Calculated properties

Experimentally, Pt3Ag (Pm-3m) has a volume of 14.83 Å³/atom (diffraction). L12 Pt3Ag (Pm-3m) was studied in r²SCAN, where its volume equals 15.7 Å³/atom.
As measured, unstrained Al2Ru (Fddd) has a band gap of 0.3 eV (polycrystal, 95% dense, Arrhenius fit of resistivity above 500 K). TiSi2-type Al₂Ru (-1% biaxial strain parallel to (001)) was studied in HSE12, where its computed band gap equals 0.74 eV.
Within LDA+SOC, MnCu2Ga (F-43m) (remark: doubtful: it includes the strain energy of another functional's geometry) is found to have an energy relative to the Fm-3m structure of -1.12 meV/atom.
MoSi2-type Ti2Pd (I4/mmm) (+1.5% uniaxial strain along [001], other dimensions held) was studied in PBEsol, where its density of states within about 0.2 eV of the Fermi level equals 0.646 states/eV per atom, its mean Fermi velocity equals 4.107 10⁵ m/s, its energy relative to the unstrained cell equals 1.608 meV/atom and its uniaxial stress, positive in tension equals 2.653 GPa.
Within AM05, As₄Ba₂HgMg (I4̄m2, tetragonal) is found to have a computed band gap of 0.00 eV.
Bi (Pnma, orthorhombic) (under 4 GPa pressure) was studied in PBEsol, where its longest distance from Bi to its first shell of neighbours equals 3.211 Å and its change in volume equals -8.489 %.
Co₄NiRh₃ (Pm, monoclinic) was studied in SevenNet-l3i5 (machine-learned potential) (remark: without LO-TO splitting), where its highest zone-center phonon equals 318 cm-1.
FeMnNi₃ (Cmcm, orthorhombic) (under 10 GPa pressure) was studied in TM, where its magnetic moment equals 1.66 μB/atom.
Ruddlesden-Popper O₄SnSr₂ (I4/mmm, tetragonal) (-2% uniaxial strain parallel to [110]) was studied in HSE06, where its volume equals 14.7 Å³/atom.
CI₄ (C2/c, monoclinic) (under 8 GPa pressure) was studied in rVV10, where its volume equals 27.3 Å³/atom.
Within PBEsol, Hg₃MgS₄ (C2/m, monoclinic) is found to have a volume of 20.8 Å³/atom.
Experiment gives AuCl3 (P21/c) at ambient pressure a volume of 26.81 Å³/atom (diffraction). Within PET-MAD-S 1.6+D3(BJ) (machine-learned potential), AuCl₃ (P2₁/c, monoclinic) (under 2 GPa pressure) is found to have a volume of 23.1 Å³/atom.
Within PBEsol+DMFT, CrBi3Se6S2 (C2/m) is found to have a largest lasting moment of a d shell in the paramagnet of 2.838 μB and a largest instantaneous moment of a d shell of 3.170 μB.
Sr2PdGa3 (P-6m2) was studied in r²SCAN, where its lattice constant a equals 4.319 Å, its lattice constant c equals 9.381 Å, its density equals 5.378 g/cm³, its mean distance to the nearest neighbour equals 2.793 Å and its shortest distance from Pd to another atom equals 2.493 Å.
Within TASK, C₄H₁₂Br₄FeP (F4̄3m, cubic) (+2% biaxial strain parallel to (001)) is found to have a magnetic moment of 0.23 μB/atom.
Within DD-RSH-CAM, C₂F₆Hg₂O₆S₂ (P1̄, triclinic) (under 3 GPa pressure) is found to have a computed smallest direct gap of 6.534 eV.
alpha-GeS (+3.6% [010]/[001] shear strain) was studied in LDA, where its electron effective mass equals 0.29 m_e.
Within PBEsol, AsFrKNa (P3̄m1, trigonal) is found to have a shear modulus (Hill average) of 5.38 GPa, a Young's modulus (Hill average) of 12.80 GPa, an elastic constant C11 of 27.96 GPa, an elastic constant C12 of 7.99 GPa, an elastic constant C13 of 3.54 GPa and an elastic constant C33 of 3.81 GPa.
chalcopyrite AgGaS₂ (I4̄2d, tetragonal) (-1.6% biaxial strain parallel to (100)) was studied in r²SCAN, where its electron effective mass equals 0.18 m_e.
Fr2AsOF5 (I4mm) (-1.6% uniaxial strain along [110]) was studied in HSE06 (remark: doubtful), where its hole mass (harmonic mean over directions) equals 2.770 m_e.
AuRuTi₄ (P4/mmm, tetragonal) was studied in optPBE-vdW, where its volume equals 16.4 Å³/atom.
Ba₂Pd₂S₃Se (C2, monoclinic) was studied in MACE-MPA-0+D3(BJ) (machine-learned potential), where its formation energy equals -1.27 eV/atom.
NaPbSbZn (F4̄3m, cubic) was studied in vdW-DF3-opt2, where its longitudinal speed of sound in a polycrystal equals 2.552 km/s, its transverse speed of sound in a polycrystal equals 0.936 km/s and its elastic Debye temperature equals 105.8 K.
Within optB88-vdW, InIr₂Mo (P4/mmm, tetragonal) (remark: doubtful: it includes the strain energy of another functional's geometry) is found to have a formation energy of -0.17 eV/atom.
Within PBEsol, Hf4Ga2S (C2/m) is found to have a computed band gap of 0.00 eV.
Within rVV10, C₆H₂Br₂N₂O (P2₁2₁2₁, orthorhombic) (under 2 GPa pressure) (remark: without LO-TO splitting) is found to have a highest zone-center phonon of 3147 cm-1.
Within LAK, HfRe₂S₃Se₂Te (Cm, monoclinic) is found to have an electron effective mass of 1.19 m_e.
CsPb2F5 (I4/mmm) was studied in r²SCAN+rVV10, where its formation energy equals -2.70 eV/atom.
Nb₃Se₈V (P6̄m2, hexagonal) was studied in r²SCAN+rVV10, where its volume equals 21.9 Å³/atom.
V4CuNi3 (Fmm2) (-1.5% biaxial strain in the (001) plane) was studied in PET-OMAD-S (machine-learned potential), where its volume equals 11.4 Å³/atom.
F₆IrLiRb (P312, trigonal) was studied in PBEsol, where its magnetic moment equals 0.11 μB/atom.
MgPd₂SrZn (I4̄m2, tetragonal) was studied in TM, where its density of states within about 0.2 eV of the Fermi level equals 0.369 states/eV per atom.